DFT-PBEsol predicts that Cu2KRbC4 in #115 (at 2 GPa) has a volume per atom of 20.6 Å³ per atom.

DFT-r2SCAN predicts that Ti3Te4 in #148 has an a-axis lattice constant of 10.77 Å, a length of lattice vector c of 12.03 Å, a calculated density of 5.391 g/cm³, an average distance from each atom to its closest neighbor of 2.712 Å, a minimum first-shell distance around Te of 2.707 Å and a distance from Te to its farthest first-shell neighbor of 2.888 Å.

DFT-PBEsol gives NaClF in #139 (+1.6% biaxial strain in the (110) plane, other dimensions held) a harmonic mean of the directional hole effective masses of 1.791 m_0, an energy relative to the unstrained structure of 1.281 meV/atom and an average in-plane normal stress (+ tensile, − compressive) of 1.043 GPa.

HSE06+D3 gives Al2Ga6Se5S3 in #156 (+1.5% biaxial strain in the (0001) plane) an a-axis lattice constant of 3.742 Å, a length of lattice vector c of 32.35 Å, a calculated density of 4.077 g/cm³, an average distance from each atom to its closest neighbor of 2.420 Å, a minimum first-shell distance around Ga of 2.383 Å and a distance from Ga to its farthest first-shell neighbor of 2.504 Å.

DFT-r2SCAN gives Al4CuPtEu2 in #38 a ΔH_f of -0.67 eV atom⁻¹.

DFT-PBEsol predicts that Na3Sr3Sb2Bi in P-62m (remark: without LO-TO splitting) has a highest-frequency Γ mode without LO–TO splitting of 196 cm^-1.

DFT-PBEsol gives RuNiSi in P4/nmm (on the lattice of PtNiSi) a bulk modulus of 199 GPa.

MACE-MPA-0 (machine-learned potential) gives Ta3Pt3Cu4 in P3m1 a second-order elastic constant C44 of 38.66 GPa, a Poisson's ratio (Voigt–Reuss–Hill average) of 0.379, a longitudinal wave speed c_L in a polycrystal of 3.977 km/s, a polycrystalline shear wave velocity of 1.758 km/s and a θ_D from the mean sound velocity of 238.7 K.

SevenNet-l3i5 (machine-learned potential) predicts that Ce2O2S in #164 (+3% biaxial strain in the (0001) plane, other dimensions held) has an energy relative to the unstrained structure of 19.76 meV/atom and an average in-plane normal stress (+ tensile, − compressive) of 5.323 GPa.

vdW-DF2 gives NbSb6O12 in #148 an average DOS within approximately ±0.4 eV of the Fermi level of 0.350 states/eV per atom.

AM05 gives Sc3RhCu2Al3 in P-62m a ΔH_f of -0.56 eV atom⁻¹.

PET-OMAD-S (machine-learned potential) gives Al3In4N6Sb in #160 a volume per atom of 15.3 Å³ per atom.

r2SCAN+D3(BJ) predicts that C8H24Cl2AuN4O8 in #2 has a volume per atom of 9.0 Å³ per atom.

r2SCAN+D3(BJ) predicts that C8H6N2O2S4 in #2 has a volume per atom of 12.2 Å³ per atom. Experimentally, it has a volume of 12.81 Å³/atom (298 K, diffraction).

DFT-r2SCAN predicts that AlNiCo8Nb2 in #156 has a calculated band gap of 0.00 eV.

WC gives PbLa in #221 (remark: doubtful: the cell is unstable against strain in DFT) a second-order elastic constant C11 of 3.71 GPa, a second-order elastic constant C12 of 78.15 GPa and a second-order elastic constant C44 of -5.23 GPa.

OFR2 predicts that AgCu2Zn in #123 has an average DOS within approximately ±0.2 eV of the Fermi level of 0.291 states/eV per atom and an average v_F of 10.19 10⁵ m/s.

RPA@r2SCAN predicts that zinc-blende CdSe in F-43m has a ΔH_f of -0.72 eV atom⁻¹. In experiments on CdSe (hexagonal, P63mc), the formation enthalpy is -144.8 kJ/mol (298 K).

OFR2 gives VNi4Si3 in #35 a volume per atom of 11.2 Å³ per atom.

MS-B86bl gives HfCo2Sn in Pm-3m (remark: doubtful) an average DOS within approximately ±0.4 eV of the Fermi level of 0.261 states/eV per atom.

rVV10 gives NbVS4 in C2/m an average DOS within approximately ±0.4 eV of the Fermi level of 0.479 states/eV per atom, a spin polarization around the Fermi energy of -29.03 % and a maximum atom-resolved spin moment of 0.979 μB.

DFT-PBEsol predicts that Ta2MoOs in Fm-3m has a volume per atom of 16.0 Å³ per atom.

DFT-r2SCAN predicts that Ga6InSb5As2 in #160 (-1.5% biaxial strain in the (0001) plane) has an ε_⊥ (normal to the (0001) plane) of 0.711 %.

DFT-PBEsol gives rock-salt cadmium(II) telluride in #225 (+1.5% biaxial strain in the (110) plane) a calculated band gap of 0.00 eV. As measured, unstrained CdTe (sphalerite, F-43m) has a band gap of 1.5 eV (at Γ).

DFT-r2SCAN gives MoTi2Ge2 in #127 a ΔH_f of -0.60 eV atom⁻¹.

DFT-HSE06 predicts that MnMgSi in #129 (remark: doubtful: it includes the strain energy of another functional's geometry) has a ΔH_f of 0.01 eV atom⁻¹.

optB88-vdW gives Al2WTi2 in #12 (-2.4% biaxial strain in the (001) plane) an average DOS within approximately ±0.2 eV of the Fermi level of 0.646 states/eV per atom.

Stillinger-Weber (force field) predicts that ZnCd5S3Te3 in #8 has a polycrystalline shear modulus in the Voigt-Reuss-Hill approximation of 27.37 GPa, a modulus of elasticity (Hill average) of 70.01 GPa, a Poisson's ratio (Voigt–Reuss–Hill average) of 0.279, a longitudinal wave speed c_L in a polycrystal of 4.055 km/s, a polycrystalline shear wave velocity of 2.244 km/s and a θ_D from the mean sound velocity of 244.6 K.

r2SCAN50 gives C10H12O8 in #2 (at 1 GPa) a calculated band gap of 7.75 eV.

DFT-HSE06 predicts that ZrSn2S4Te2 in #164 (at 6 GPa) has an average DOS within approximately ±0.2 eV of the Fermi level of 0.190 states/eV per atom.

HISS predicts that Zn4Cu2La3 in #12 has an average DOS within approximately ±0.2 eV of the Fermi level of 0.662 states/eV per atom.

SevenNet-0 (machine-learned potential) predicts that Y2LaO4 in #63 has a bulk modulus of 115 GPa.